{"compound": "Rb2SnCl6", "space_group": "R-3", "experimental value": "Rb2SnCl6 (Fm-3m): volume = 28.94 Å³/atom (diffraction)", "method": "HSE06 hybrid DFT", "volume [Å³/atom]": 30.5}
{"compound": "MnPdNi4", "space_group": "F-43m", "method": "DFT (PBEsol)", "remark": "doubtful", "spin polarisation near the Fermi level [%]": -25.84}
{"compound": "CaYPtGa", "space_group": "Amm2", "method": "DFT (PBEsol)", "lowest optical phonon at the zone centre (negative if imaginary) [cm⁻¹]": 90.40, "electron-phonon coupling constant λ": 0.538, "electrons' mean free path at 300 K [nm]": 3.245}
{"compound": "NiZrF6", "space_group": "Fm-3m", "method": "r2SCAN meta-GGA", "net magnetic moment [μB/atom]": 0.25}
{"compound": "TaW7", "space_group": "P4/mmm", "method": "r2SCAN meta-GGA", "lowest optical phonon at the zone centre (negative if imaginary) [cm⁻¹]": 130.5}
{"compound": "LiNbIrTl", "space_group": "F-43m", "method": "DFT (PBEsol)", "formation energy [eV/atom]": -0.19}
{"compound": "AgHg2GaSe4", "space_group": "I-42m", "method": "r2SCAN meta-GGA", "remark": "doubtful", "mean lattice thermal conductivity at 300 K [W/(m K)]": 0.421, "lattice thermal conductivity across the c axis at 300 K [W/(m K)]": 0.449, "lattice thermal conductivity along the c axis at 300 K [W/(m K)]": 0.366, "mean lattice thermal conductivity at 300 K with a single isotope of each element [W/(m K)]": 0.423}
{"compound": "Sb2S2Te", "space_group": "R-3m", "method": "TM", "remark": "doubtful: it includes the strain energy of another functional's geometry", "formation energy [eV/atom]": -0.18}
{"compound": "GaAl2B2As5", "space_group": "R3m", "method": "r2SCAN meta-GGA", "lattice constant a [Å]": 3.768, "lattice constant c [Å]": 46.71, "density [g/cm³]": 4.511, "mean distance to the nearest neighbour [Å]": 2.239}
{"compound": "InAl2NAs2", "space_group": "P3m1", "system": "+3% biaxial strain in the (0001) plane", "method": "r2SCAN meta-GGA", "volume [Å³/atom]": 21.1}
{"compound": "Hg2Zn3S3Se2", "space_group": "R3m", "method": "r2SCAN meta-GGA", "formation energy [eV/atom]": -0.61}
{"compound": "Ba3Mg2As4", "space_group": "C2/m", "method": "PET-OMat-S (machine-learned potential)", "volume [Å³/atom]": 30.4}